Computed values

[the study of adsorption in BEEF-vdW (on RPBE's structures)] La₂NF (space group R-3m), (0001)-oriented surface: BEEF-vdW ensemble uncertainty in the O adsorption energy = 0.40 eV
[r2SCAN+rVV10] Tb₅SiTe₄ (space group I4/m): compression modulus = 68 GPa
[G0W0@r2SCAN (with r2SCAN's spin-orbit coupling added)] LuBiO₄ (space group P2/c): theoretical ΔEg (direct minus fundamental, SOC-corrected G0W0) = 0.05 eV
[DFT-r2SCAN] In3SbTe3 (space group Cm), (010) surface (remark: on (010), next to In and Te): dissociative adsorption barrier of gas-phase H₂ (r2SCAN) = 0.805 eV, r²SCAN co-adsorption energy of adjacent H₂ fragments = 0.74 eV, ETS for H₂ dissociation in r2SCAN = 0.81 eV
[DFT-r2SCAN] Th2C3 (space group I-43d): compression modulus = 151 GPa
[DFT-r2SCAN] Zn₈GaSi₇Sb₁₆ (space group I-4), (114)-oriented surface: E_surf = 0.63 J/m²
[DFT-r2SCAN] CdAl₄As₃PSe (space group R3m), neutral Al vacancy: net magnetic moment of the vacancy supercell relative to the pristine supercell = 1 μ_B
[RPBE] HfZrC (space group C2/m), (100)-oriented surface: O adsorption energy (RPBE) = -3.041 eV
[r2SCAN+rVV10] Ga₃O₃(PO₄) (space group R3m), (01-11)-oriented surface: E_surf = 1.67 J/m²
[DFT-r2SCAN] HfGa (space group Pbcm), interstitial O atom: binding energy of an extra oxygen atom to the host lattice = 3.33 eV, lattice volume expansion due to a single oxygen interstitial = 10.2 Å3, change in total magnetization of the cell upon insertion of one O atom = 0.00 μ_B
[DFT-r2SCAN] NbIrSi (space group P-62m), treated as non-magnetic: ΔHf = -0.82 eV per atom
[r2SCAN+rVV10] TlUF₆ (space group Fm-3m): ΔHf = -3.33 eV per atom
[r2SCAN, from the Fermi surface] MnCo₈ (space group I4/mmm): directionally averaged Drude plasma energy = 6.14 eV
[HSEsol] Mg8Zn8Si16BiAs31 (space group P1): magnetic moment per atom = 0.00 μB per atom
[r2SCAN, of the electrons alone, at long wavelengths] MgHg₂Se₂S (space group Cmc2₁): optical index n = 2.692, birefringence = 0.006
[r2SCAN, against HSE06's band edges] thoreaulite (SnTa₂O₆), Ta-on-Sn antisite defect: depth ΔE of the deepest defect level from the closer of Ec and Ev = 1.24 eV
[DFT-r2SCAN] AgHg2InSe4 (space group I-42m): density = 6.77 g/cm^3, energy of cohesion = 2.43 eV per atom, D(EF) = 0.003 per eV per atom
[DFT-r2SCAN] Zn(IO₃)₂ (space group P2₁), (100)-oriented surface: semilocal EA = 3.88 eV, ionization potential (semilocal DFT) = 7.81 eV
[DFT-r2SCAN] Cs₂Te₂ (space group Pbam), (110)-oriented surface: E_surf = 0.19 J/m²
[DFT-r2SCAN] BaNdCuTe₃ (space group Cmcm): density = 6.12 g/cm^3, energy above the convex hull of competing phases = -32 meV per atom
[DFT-r2SCAN] TcFe5Ga4 (space group Pmmm): average energy of a set of vacancies = 0.88 eV
[DFT-r2SCAN] YSnGe (space group Cmcm), (111)-oriented surface: E_surf = 0.83 J/m²
[DFT-r2SCAN] trirutile-type MgTa₂O₆: ΔHf = -3.13 eV per atom
[G0W0@r2SCAN] TaON (space group C2/m): theoretical Eg (G0W0) = 3.50 eV; vs experiment: band gap 2.03 eV (powder, optical)